formula, symmetry, system, functional, remark, result, lab value
MgLa₂TiO₆, P2₁/c, "(010) surface plane, 8.4 Å film", GGA-PBEsol, -, IP 5.89 eV, -
Al₂AsSb, R3m, -, PET-OMat-S (machine-learned potential), -, V/N 26.8 A^3/atom, -
AlIn₅As₄Sb₂, C222, -, SevenNet-l3i5 (machine-learned potential), -, "Hill shear modulus 18.68 GPa; modulus of elasticity (Hill average) 49.43 GPa; ω_max(Γ) of the simulation cell 293.4 cm^-1; enthalpy of mixing ΔH_mix from the I-4m2 end members In₃As₂Sb and Al₃As₂Sb -10.65 meV/atom; Poisson's ratio (Hill) 0.323; hardness (Vickers, empirical estimate) 2.820 GPa", -
BN, -, "C on the N site in a sheet, 25% C", LDA, "doubtful: the moment doesn't fit the electron count, so bands are partly filled on this k-mesh", total magnetic moment per cell 0.851 μB; highest spin moment of any atom 0.147 μB, -
CdHgTe₂, Pmn2₁, "(100) surface plane, 9.2 Å film", GGA-PBEsol, -, IP 5.22 eV, -
GaS, R3m, "sheet, 1 layer", PBE0@PBE, -, calculated band gap Eg 4.02 eV, "GaS (3-layer polytype, R3m): band gap 2.53 eV (nanostructure, optical)"
D022 VAl₃, I4/mmm, "(100) surface plane, 7.5 Å film", GGA-PBE, -, workfunction 4.46 eV, -
Ga2SeS, -, sheet, LDA, doubtful, IP 6.02 eV, -
AlNbN₂, R-3m, -, LDA, -, formation energy per atom -1.48 eV per atom, -
PtSe₂, -, sheet, PET-OMat-S (machine-learned potential), -, ω_max(Γ) of the simulation cell 221.4 cm^-1, -
2H delafossite CuInO₂, -, "(11-20) surface plane, 8.2 Å film", SevenNet-0+D3(BJ) (machine-learned potential), -, E_surf 1.01 J/m^2, -
TiSiCO₆, P2, -, GGA-PBE, -, formation energy per atom -2.19 eV per atom, -
chalcopyrite MgSiP₂, I-42d, -, r2SCAN+rVV10, -, V/N 20.7 A^3/atom, volume 20.65 Å³/atom (diffraction)
Sn₂SeTe, C2/m, "sheet, 1 layer", LDA, -, IP 4.40 eV, -
SnSiO₄, P-42₁m, -, LDA, -, formation energy per atom -2.36 eV per atom, -
orthorhombic tridymite (SiO₂), C222₁, "(110) surface plane, 4.4 Å film", GGA-PBE, -, E_vac − E_CBM 2.59 eV, SiO2 (amorphous): electron affinity 0.9 eV (298 K)